Crystal  Space group  measured  Functional  Result
Fe₂V₃O₈  Cmc2₁  -  r2SCAN+U+rVV10  magnetization M 0.00 Bohr magnetons per atom
SbF3  I-43m  SbF3 (Ama2): volume = 16.76 Å³/atom (diffraction)  r2SCAN+D4  volume per atom 20.4 Å³/atom
Fe8As  I4/mmm  -  r2SCAN  magnetization M 2.41 Bohr magnetons per atom
NaLi₂AsO₄  Pmn2₁  -  DD-r2SCANH with spin-orbit coupling  DD-r²SCANH direct–fundamental gap difference E_g,dir − E_g 0.14 eV
Cu2ZnTiS4  I-42m  -  HSE06  calculated energy gap 1.65 eV
Sr2Co2O5  Cc  -  r2SCAN  ρ 5.17 g/cc; crystal binding energy relative to isolated atoms 5.13 eV per atom
BaCaSn  P6₃/mmc  -  r2SCAN  magnetization M 0.00 Bohr magnetons per atom
double perovskite Sr₂CoNbO₆  Fm3̄m  -  r2SCAN+U  magnetization M 0.00 Bohr magnetons per atom
K₂NiPt₂Se₄  Fmmm  -  r2SCAN+rVV10  volume per atom 24.8 Å³/atom
MnP₂O₅F₂  C2  -  r2SCAN+U  maximum local magnetic moment 4.10 μ_B; magnetic polarization J 0.00 T; magnetic energy difference ΔE = E_other − E_FM (lowest-energy other order) -2 meV per magnetic atom
VMoC₂  P6₃/mmc  -  PBE  ρ 7.35 g/cc; energy above the convex hull of competing phases 106 meV per atom; crystal binding energy relative to isolated atoms 7.07 eV per atom; density of states at the Fermi energy 0.53 per eV per atom
Sr₃MnFeO₇  I4mm  -  r2SCAN  ρ 5.52 g/cc; energy above the convex hull of competing phases 12 meV per atom; crystal binding energy relative to isolated atoms 5.32 eV per atom; density of states at the Fermi energy 0.09 per eV per atom
Pa₂Pt₂In  P4/mbm  -  r2SCAN  G 52 GPa; Young's modulus 140 GPa
BaGaSnBi  I4/mmm  -  r2SCAN  volume per atom 32.1 Å³/atom
NbFeBe₄  P6̄m2  -  r2SCAN  volume per atom 10.3 Å³/atom
Hf₂GeO₆  P1̄  -  PBE  volume per atom 11.4 Å³/atom
BaY₃H₅  P4/nmm  -  r2SCAN  magnetization M 0.00 Bohr magnetons per atom
FeCoTlAs₂  P4/nmm  -  r2SCAN  magnetization M 0.00 Bohr magnetons per atom
Fr₃Sb₂Cl₉  P6̄m2  -  r2SCAN+rVV10  calculated energy gap 3.10 eV
VAsO₄  Cmmm  -  r2SCAN+U  ρ 5.41 g/cc; energy above the convex hull of competing phases 24 meV per atom
Cu₃SbSe₃  Pnma  -  r2SCAN+rVV10  ρ 6.42 g/cc; energy above the convex hull of competing phases 34 meV per atom; crystal binding energy relative to isolated atoms 3.50 eV per atom
K₂NaVO₄  C2/m  -  r2SCAN  calculated energy gap 4.23 eV
CsK₂Pd₂H₃  I4/mmm  -  r2SCAN  ΔE_f -0.25 eV per atom
SrLa₂MnS₅  I4/mcm  -  r2SCAN  volume per atom 24.0 Å³/atom